DFT results

r2SCAN meta-GGA predicts that Ba2Ag5Al5 [Pmmm] has a mean Bader charge (Ba) of 1.19 e, a mean Bader charge (Ag) of -0.85 e and a mean Bader charge (Al) of 0.37 e.
r²SCAN+U predicts that VP$_{4}$O$_{12}$ [P2$_{1}$] has an electron mass (at 3° from a) of 11 m_e.
r2SCAN meta-GGA gives KOs$_{2}$O$_{6}$ (potassium osmium oxide) [P$\bar{1}$] a bulk modulus of 103 GPa. In the lab, KOs2O6 (Fd-3m) shows a bulk modulus of 154 GPa (295 K, synchrotron powder XRD in a diamond anvil cell to 32.5 GPa).
r2SCAN meta-GGA predicts that K$_{2}$CrH$_{5}$ (potassium chromium hydride) [P4/mmm] has an electron mass (in the ab plane) of 13 m_e and an electron mass (along c) of 0.33 m_e.